Task: estimate the r²SCAN result for SmZn3P3 in P63/mmc (remark: 4f levels left out).
Answer: calculated direct band gap 1.34 eV

Task: estimate the G0W0 from r2SCAN, before the exciton result for Ba2MgO3 in No. 71.
Answer: calculated Eg (G0W0, no excitonic correction) 3.21 eV

Q: What does r²SCAN give for ε-Fe5Al8(211) surface?
A: The surface energy γ is 1.72 J/m^2.

Q: What does r²SCAN give for Mn3MoSe6 in No. 148?
A: The cell volume per atom is 20.8 Å3/atom.

Task: estimate the r²SCAN result for monoclinic silver(II) oxide(110) surface.
Answer: surface energy γ 0.98 J/m^2

Q: What does r2SCAN+U give for PbNi7Ta16O48 in No. 2?
A: The shear modulus is 85 GPa and the Young modulus is 223 GPa.

Task: estimate the DD-r2SCANH with spin-orbit coupling result for wurtzite magnesium selenide.
Answer: calculated bandgap 4.54 eV
In the lab, MgSe (zinc blende, F-43m) shows a band gap of 4.05 eV (300 K).

Task: estimate the r²SCAN result for Gd2Zn6Ge3 in No. 189.
Answer: maximum local magnetic moment 7.11 μ_B, magnetic polarization J 0.00 T, magnitude of the spin polarisation of the Fermi-level density of states 0.00 % and ferromagnetic stabilization energy relative to the lowest competing magnetic order -13 meV per magnetic atom

Task: estimate the AMSET in r2SCAN with spin-orbit coupling result for β-sodium gallate (temperature: 300, carriers: electrons, doping: 19).
Answer: μn at 300 K from AMSET 73 cm2/V·s, Seebeck coefficient calculated with AMSET at 300 K and an electron concentration of 10¹⁹ cm⁻³ -160 μV K⁻¹ and AMSET power factor at 300 K and optimal electron doping 2.9 μW/(cm K²)

Task: estimate the r²SCAN result for Fe6Ni5Rh in No. 65.
Answer: magnetic moment 1.79 μ_B/atom

Task: estimate the the study of doping limits (r2SCAN, against HSE06's band edges) result for Ag2HgSiS4 in I-42m.
Answer: n-type doping limit below the CBM 0.45 eV, p-type dopability limit above the valence band edge 0.35 eV and larger of the doping-limit offsets EC − E_lim(n) and E_lim(p) − EV 0.45 eV

Q: What does r²SCAN give for L10 MnPd?
A: The maximum local magnetic moment is 4.13 μ_B, the magnetic polarization J is 0.00 T, the magnitude of the spin polarisation of the Fermi-level density of states is 0.00 % and the ferromagnetic stabilization energy relative to the lowest competing magnetic order is -160 meV per magnetic atom.
Experimentally, MnPd (CuAuI type, P4/mmm) has an ordered moment of 4.4 μB (for Mn, 298 K, neutron diffraction).

Task: estimate the OFR2 result for Fe4Co in No. 139.
Answer: cell volume per atom 11.1 Å3/atom

Task: estimate the r2SCAN+rVV10 result for ordered InSb0.5P0.5(110) surface in No. 122.
Answer: valence band maximum below the vacuum level 5.08 eV

Task: estimate the r²SCAN result for the (010) surface of Rb2GeS3 in C2/m.
Answer: surface energy γ 0.17 J/m^2

Task: estimate the r²SCAN result for ScRuB2 in No. 62.
Answer: density 6.22 g cm⁻³, energy above the convex hull of competing phases 22 meV atom⁻¹, cohesive energy 6.44 eV per atom and total density of states (TDOS) at EF 0.50 per eV per atom

Q: What does r²SCAN give for molybdenum digermanide in No. 62?
A: The cell volume per atom is 15.7 Å3/atom.
In experiments on MoGe2 (Pnma), the volume is 15.65 Å³/atom (diffraction).

Q: What does r²SCAN give for ordered Na0.0625Li0.9375TaO3(001) surface in No. 2?
A: The surface energy γ is 0.65 J/m^2.

Q: What does DFT-LDA give for Y6C2N in C2/m?
A: The calculated bandgap is 0.00 eV.

Task: estimate the r2SCAN+rVV10, against HSE06's band edges result for a Fe interstitial in ordered Mg0.2Cd0.8Se in No. 82.
Answer: deepest defect level measured from the nearest band edge 0.68 eV

Q: What does r²SCAN give for the (100) surface of Tl24Hg7SnBr40 in I-4m2 (remark: perhaps lowered by a distortion)?
A: The surface energy γ is 0.13 J/m^2.

Q: What does r²SCAN give for SrSiF6 in R-3m?
A: The enthalpy of formation is -3.81 eV per atom.

Q: What does r2SCAN, with faces that a learned potential relaxed and DFT didn't give for ReNi2 in No. 71?
A: The formation energy of a 5 nm nanoparticle from MLIP-relaxed slabs (no DFT relaxation) is 0.292 eV per atom.

Q: What does r²SCAN give for PrAl2Si2 in No. 164?
A: The shear modulus is 44 GPa and the Young modulus is 112 GPa.

Task: estimate the r2SCAN, from the Fermi surface result for AuCd-type MoIr.
Answer: mean plasma frequency 6.85 eV

Q: What does r²SCAN give for Ba2CrMoO6 in No. 225?
A: The enthalpy of formation is -2.74 eV per atom.

Q: What does r²SCAN give for Hf5Re4In in P4/mmm?
A: The calculated bandgap is 0.00 eV.

Q: What does r²SCAN give for the (101) surface of In3AlAs4 in I-42m?
A: The surface energy γ is 0.85 J/m^2.

Q: What does HSE give for ThTcBr in No. 166?
A: The calculated bandgap is 0.00 eV.

Task: estimate the r²SCAN result for Mn3Al9Sn in P63/mmc.
Answer: shear modulus 47 GPa and Young modulus 121 GPa

Q: What does the study of doping limits (r2SCAN, against HSE06's band edges) give for BZT (barium zinc tantalate)?
A: The n-type doping limit below the CBM is 0.73 eV and the p-type dopability limit above the valence band edge is 1.60 eV.

Task: estimate the r2SCAN+rVV10 result for a neutral N-site vacancy in CaSnN2 in No. 33.
Answer: change in net magnetic moment per vacancy 1 μ_B